crystal & space group & system & theory & remark & volume [Å³/atom] & measured \\
\hline
NiZrGeAs & P4/nmm & at 4 GPa & PBEsol & - & 15.3 & - \\
NbReSe2Te2 & P-6m2 & - & rev-vdW-DF2 & - & 23.5 & - \\
Ni7Pt2Pd2 & No. 12 & - & PBEsol & - & 12.1 & - \\
VMgO3 & No. 63 & - & PBEsol & - & 13.9 & VMgO3 (Cmmm): volume = 13.88 Å³/atom (diffraction) \\
lead metastannate & No. 127 & - & r²SCAN & - & 13.5 & PbSnO3 (Fd-3m): volume = 15.39 Å³/atom (diffraction) \\
Pd2MnGa & Fm-3m & - & PBEsol & - & 14.2 & - \\
double perovskite BYNO & - & +2.4% isotropic strain within the (001) plane & PBEsol & - & 15.4 & unstrained Ba2YNbO6 (Fm-3m): volume = 14.99 Å³/atom (diffraction) \\
zinc-blende HgSe & F-43m & - & WC & - & 29.1 & volume = 27.98 Å³/atom (diffraction) \\
WSi2C3 & No. 36 & - & r²SCAN & - & 11.0 & - \\
C6H6O4 & No. 4 & - & SevenNet-0+D3(BJ) (machine-learned potential) & - & 9.5 & volume = 9.73 Å³/atom (173 K, diffraction) \\
ordered AuGaS1.5Te0.5 & No. 5 & - & MACE-MPA-0 (machine-learned potential) & - & 24.5 & - \\
ordered Rb1.5K0.5ZnPb & No. 6 & - & PBEsol & - & 38.3 & - \\
E-phase NiTiSi & - & - & CHGNet 0.3.0 (machine-learned potential) & - & 13.3 & volume = 13.19 Å³/atom (diffraction) \\
ordered Sr0.5Ca0.5MgAg2 & No. 25 & -1.2% isotropic strain within the (010) plane & PBEsol & - & 23.2 & - \\
Zn3SrBa3F14 & No. 157 & - & r²SCAN & - & 14.9 & - \\
CdMg2Zn2SeTe4 & Cm & - & PET-OMat-S+D3(BJ) (machine-learned potential) & - & 30.0 & - \\
V3Ca2O8 & No. 12 & +1.5% isotropic strain within the (001) plane & HSE06 & - & 12.2 & - \\
Sc6GeC & No. 10 & - & MACE-MPA-0 (machine-learned potential) & - & 22.0 & - \\
Al5Zn3Sr2 & No. 115 & - & PBEsol & - & 20.6 & - \\
OsU2C2 & No. 139 & +1.2% isotropic strain within the (001) plane & r²SCAN & doubtful & 15.3 & - \\
Mg5Co6Al & Immm & - & MACE-MPA-0 (machine-learned potential) & - & 13.8 & - \\
FeSbTe & No. 14 & - & PBEsol & - & 19.7 & - \\
SrPd2O6 & P-31m & - & TM & - & 13.9 & - \\
MgTiIrGa & F-43m & - & r²SCAN & - & 14.9 & - \\